Computed values

HSE06 hybrid DFT gives orthorhombic KLi₂Br₃ (Cmc2₁) a computed direct band gap of 5.59 eV.
HSE06 hybrid DFT gives tetragonal MgHg₂MnTe₄ (I4̄2m) a computed direct band gap of 1.39 eV.
HSE06 hybrid DFT predicts that ThHgSbP (P3m1) has a computed direct band gap of 1.70 eV, a D_calc of 8.13 g/cm3 and an energy relative to competing phases of 269 meV atom⁻¹.
HSE06 hybrid DFT gives monoclinic Tc₅ZnGa₃Si₆ (C2) a computed direct band gap of 1.17 eV.
In experiments on ZrO2 (tetragonal, P42/nmc), the smallest direct gap is 5.87 eV (film, nanostructure, 5 nm layers in Al2O3 nanolaminate, Al2O3 absorption subtracted, optical transmission and reflection). HSE06 hybrid DFT gives tetragonal ZrO₂ (P4₂/nmc) a computed direct band gap of 5.80 eV.
HSE06 hybrid DFT predicts that In3BS3 (P21/m) has a computed direct band gap of 1.62 eV.
Experimentally, ThS2 (Pnma) has a density of 7.3 g/cm³ (pycnometry). HSE06 hybrid DFT predicts that PbCl2-type ThS2 (Pnma) has a computed direct band gap of 1.77 eV, a D_calc of 7.35 g/cm3 and an energy relative to competing phases of 16 meV atom⁻¹.
HSE06 hybrid DFT gives orthorhombic SrSnS₃ (Pnma) a computed direct band gap of 1.92 eV.
HSE06 hybrid DFT gives orthorhombic K₂CuGaP₂ (Pnma) a computed direct band gap of 0.74 eV.
HSE06 hybrid DFT predicts that rhombohedral Ba₃CuZnSb₃ (R3) has a computed direct band gap of 1.19 eV.
HSE06 hybrid DFT gives HfNF (P21/c) a computed direct band gap of 4.13 eV, a D_calc of 9.38 g/cm3 and an energy relative to competing phases of -50 meV atom⁻¹.
HSE06 hybrid DFT predicts that tetragonal CaThV₂O₈ (I4̄m2) has a computed direct band gap of 4.56 eV.
HSE06 hybrid DFT predicts that shannonite Pb₂O(CO₃) has a computed direct band gap of 4.56 eV and a computed fundamental gap including spin–orbit effects of 4.15 eV.
r²SCAN+D4 predicts that monoclinic LuCO₃(OH) (C2/m) has a computed direct band gap of 2.17 eV.
HSE06 hybrid DFT gives Na2Ca2NCl3 (R-3m) a computed direct band gap of 3.31 eV.
HSE06 hybrid DFT gives monoclinic Hg₃Ga₂S₂Br₄ (C2/m) a computed direct band gap of 3.23 eV.
HSE06 hybrid DFT gives CsPO2S (P21/c) a computed direct band gap of 5.62 eV.
HSE06 hybrid DFT gives tetragonal WSF₄ (I4mm) a computed direct band gap of 4.75 eV.
HSE06 hybrid DFT predicts that KMn2AsSe (I4mm) has a computed direct band gap of 1.97 eV.
HSE06 hybrid DFT predicts that elpasolite Cs₂KInF₆ has a computed direct band gap of 8.03 eV.
In experiments on CsYZnSe3 (Cmcm), the band gap is 2.29 eV (orthorhombic, single crystal, (001) face). HSE06 hybrid DFT predicts that orthorhombic CsYZnSe₃ (Cmcm) has a computed direct band gap of 3.12 eV.
HSE06 hybrid DFT predicts that monoclinic TlPb₂S₂Br (C2/m) has a computed direct band gap of 1.77 eV.
r²SCAN+rVV10 gives tetragonal CaZrNi₂Bi₂ (I4̄2d) a computed direct band gap of 0.48 eV.
HSE06 hybrid DFT gives CdZnOF2 (C2) a computed direct band gap of 2.33 eV.
HSE06 hybrid DFT gives tetragonal MgZrN₂ (I4₁/amd) a computed direct band gap of 1.60 eV.
HSE06 hybrid DFT gives rhombohedral Hg₃GeF₆ (R3̄) a computed direct band gap of 3.36 eV.
HSE06 hybrid DFT gives orthorhombic As₄S (Pmma) a computed direct band gap of 1.38 eV.
HSE06 hybrid DFT predicts that tetragonal Sr₂ScTaO₆ (I4/m) has a computed direct band gap of 5.11 eV, a D_calc of 6.32 g/cm3 and an energy relative to competing phases of -65 meV atom⁻¹.
Measurements on PdSeS (alloy, Pbca) find a band gap of 0.65 eV. HSE06 hybrid DFT predicts that PdSeS (P212121) has a computed direct band gap of 1.54 eV.
HSE06 hybrid DFT gives orthorhombic Pt₃V₂Se₈ (Pbam) a computed direct band gap of 0.86 eV.
HSE06 hybrid DFT gives LuMg2TaO6 (R3) a computed direct band gap of 6.30 eV, a D_calc of 7.25 g/cm3 and an energy relative to competing phases of 35 meV atom⁻¹.
HSE06 hybrid DFT gives monoclinic LiWO₃(OH)·H₂O (P2₁) a computed direct band gap of 4.12 eV.